[rev-vdW-DF2] Sn2Pb2SSe3 (Pm), at 2 GPa: unit cell dimension a = 4.267 angstrom, b-axis lattice constant = 4.238 angstrom, lattice parameter c = 11.54 angstrom, D_calc = 7.325 g cm⁻³, ⟨dNN⟩ = 2.771 angstrom, mean distance between the lead site and the 3 closest atoms = 2.866 angstrom
[PBEsol] zinc (#220): electronic density of states near the Fermi level (within about 0.2 eV) = 0.320 states/eV per atom
[PBE] PdNi (#166), initial structure: R-3m: electronic density of states near the Fermi level (within about 0.2 eV) = 1.580 states/eV per atom, average Fermi velocity = 2.593 10⁵ m/s, spin polarisation in the vicinity of the Fermi level = -68.76 %, max. atomic spin moment ms = 0.801 μB
[PET-MAD-S 1.6 (machine-learned potential)] β-Sn3N4 (P63/m), +1.5% uniaxial strain along [0001]: volume = 16.9 Å³/atom
[PBE] PtNiCu2Al4 (#47), under biaxial strain of -1% in the (001) plane: maximum first-shell bond length around aluminum = 3.195 angstrom, strain component in the direction normal to (001) = 1.327 %
[PET-OMAD-S+D3(BJ) (machine-learned potential)] ordered AlTe0.5Se0.5 (#156): formation enthalpy = -0.38 eV/atom
[PBEsol] PbSn3S8 (#65): volume = 24.0 Å³/atom
[PBEsol] ordered CdSe0.5Te0.5 (#31): theoretical E_gap = 0.32 eV
[PBE] Mg3P2 (Pn-3m), +1.5% biaxial strain in the (111) plane, other dimensions held: theoretical minimum direct energy gap = 1.103 eV; vs lab value: unstrained Mg3P2 (Ia-3): band gap = 1.6 eV (approximate value)
[PBE+D3(BJ)] WMo2VS8 (#25), +4.5% (001) biaxial strain, out-of-plane dimension fixed: ⟨dNN⟩ = 2.384 angstrom, shortest V–neighbor distance in the first coordination shell = 2.356 angstrom, maximum first-shell bond length around vanadium = 2.373 angstrom
[r2SCAN] PbMg4SeTe4 (#160): formation enthalpy = -0.95 eV/atom
[PET-OMAD-S (machine-learned potential)] NaLiCu2Te2 (P-3m1): formation enthalpy = -0.48 eV/atom
[r2SCAN] AgCu3Ni2Sn2 (#25), uniaxially strained by -0.75% along [100]: unit cell dimension a = 3.980 angstrom, b-axis lattice constant = 4.014 angstrom, lattice parameter c = 7.149 angstrom, D_calc = 9.498 g cm⁻³, ⟨dNN⟩ = 2.635 angstrom, shortest Ag–neighbor distance in the first coordination shell = 2.729 angstrom
[LDA] fcc aluminum: volume = 15.6 Å³/atom; vs lab value: volume = 16.60 Å³/atom (diffraction)
[PBE] IrCo (#166), under biaxial strain of -0.8% in the (11-20) plane: electronic density of states near the Fermi level (within about 0.4 eV) = 1.254 states/eV per atom, max. atomic spin moment ms = 1.464 μB
[PBE] NbS2, sheet: ⟨dNN⟩ = 2.483 angstrom, vertical distance between the top and bottom atoms = 3.123 angstrom, unit cell dimension a = 3.344 angstrom, mean distance between the niobium site and the 6 closest atoms = 2.483 angstrom